First-principles data

formula; space group; system; theory; remark; result; experiment
Zr3Cr3Si5Sn; Immm, orthorhombic; -; GGA-PBE; -; average volume per atom 16 Å³/atom; -
Cu2V2O7; C2/m; -; CHGNet 0.3.0 (machine-learned potential); -; average volume per atom 15 Å³/atom; Cu2V2O7 (Fdd2): volume 12.71 Å³/atom (diffraction)
Mn3CuZn4; Im-3m, cubic; -2% (111) biaxial strain; GGA-PBE; -; total magnetic moment per atom 0.0 Bohr magnetons per atom; -
HfZr2NbN4; Cmmm, orthorhombic; -; GGA-PBEsol; -; formation energy -1.8 eV per atom; -
Mg2Cu; P6222, hexagonal; ε_[1-100] = +2%, uniaxial; PET-MAD-S 1.6 (machine-learned potential); -; "strain-induced change in total energy 1.818 meV per atom; uniaxial stress (tension positive) 1.636 GPa"; -
FeBiO3; Pm-3m, cubic; -; HSE06; -; total magnetic moment per atom 1.0 Bohr magnetons per atom; FeBiO3 (perovskite): saturation moment per atom 0.01 μB (in a saturating field, 5 K, weak ferromagnetism of canted antiferromagnet, epitaxial film, SQUID magnetometry)
OsTe2; Pa-3; -; GGA-PBEsol; -; "mass per unit volume 11.32 g/cm³; average nearest-neighbor distance 2.645 Å; cell length a 6.394 Å; average distance from the Te site to its 4 nearest neighbors 2.694 Å"; a = 6.397 Å (pyrite)
ZrSnS4; P3m1; -; GGA-PBE; -; calculated energy gap 0.9 eV; -
ordered PbZr0.5Ti0.5O3; Pmm2, orthorhombic; +1.5% (001) biaxial strain; SevenNet-0 (machine-learned potential); doubtful: the cells may differ in a second way, such as a distortion that only some of them made, so their differences needn't come from the stated change; strain-induced change in total energy 0.833 meV per atom; -
Au (gold); -; -; GGA-PBEsol; -; "electronic density of states near the Fermi level (within about 0.2 eV) 0.284 states/eV per atom; Fermi velocity averaged over the Fermi surface 13.36 10⁵ m/s; m.p. 1107 K"; melting point 1063 °C (ccp)
C15 Laves phase BaPd2; Fd-3m; +0.8% biaxial strain in the (001) plane; r²SCAN; -; "mass per unit volume 8.976 g/cm³; average nearest-neighbor distance 2.988 Å; minimum distance from Ba to its nearest neighbors 3.300 Å; longest Ba bond length in the first coordination shell 3.478 Å; lattice strain perpendicular to the (001) planes -1.050 %"; -
CuSnO2; -; sheet, -1% uniaxial strain along the shortest lattice vector; PBE+D3(BJ); -; "strain-induced change in total energy 0.621 meV per atom; σ2D (uniaxial, tensile positive) -0.560 N/m"; -
Ge4Te3Se; R3m; -; PET-OMat-S (machine-learned potential); -; formation energy -0.1 eV per atom; -
ordered Ta0.5Nb0.5N; P-6m2, hexagonal; -; r²SCAN; -; "electronic density of states near the Fermi level (within about 0.2 eV) 0.171 states/eV per atom; Fermi velocity averaged over the Fermi surface 4.347 10⁵ m/s"; -
EuBi2O4Br; P4/mmm, tetragonal; -1.2% (001) biaxial strain; GGA-PBE; -; "cell length a 3.902 Å; c-axis length 9.494 Å; mass per unit volume 8.200 g/cm³; average nearest-neighbor distance 2.430 Å; minimum distance from Bi to its nearest neighbors 2.250 Å; longest Bi bond length in the first coordination shell 2.250 Å"; unstrained EuBi2O4Br (P4/mmm): a = 3.901, c = 9.179 Å (diffraction)
hexagonal close-packed technetium; -; -; GGA-PBE; doubtful; Fermi velocity averaged over the Fermi surface 4.968 10⁵ m/s; -
Fe2CoPt3Ni2; Pmm2, orthorhombic; +1% (001) biaxial strain; GGA-PBEsol; doubtful; total magnetic moment per atom 1.3 Bohr magnetons per atom; -
Zn2AlSi; Fm-3m, cubic; pressure: 12 GPa; LDA; -; average volume per atom 14 Å³/atom; -
ordered Ga0.5Sc0.5N; P-4m2, tetragonal; -; GGA-PBEsol; -; "minimum optical phonon frequency ω_min at the Γ point (imaginary modes negative) 193.7 1/cm; orientationally averaged electronic relative permittivity εr,∞ 6.582"; -
NbW3S2Se6; P3m1, trigonal; +1.2% (0001) biaxial strain; r²SCAN+rVV10; -; electronic density of states near the Fermi level (within about 0.4 eV) 0.212 states/eV per atom; -
Ti2CN; R-3m; +3% biaxial strain in the (0001) plane, other dimensions held; PET-OMAD-S (machine-learned potential); -; "strain-induced change in total energy 30.56 meV per atom; mean in-plane stress σ∥ (positive = tensile) 16.07 GPa"; -
HfNb7N8; P2/m, monoclinic; -; GGA-PBEsol; -; electronic density of states near the Fermi level (within about 0.4 eV) 0.403 states/eV per atom; -
ZnGePAs; P3m1; on the lattice of ZnPbPAs; HSEsol; -; calculated energy gap 0.0 eV; -
matlockite (PbFCl); -; pressure: 2 GPa; GLLB-SC; -; me* 0.46 m0; -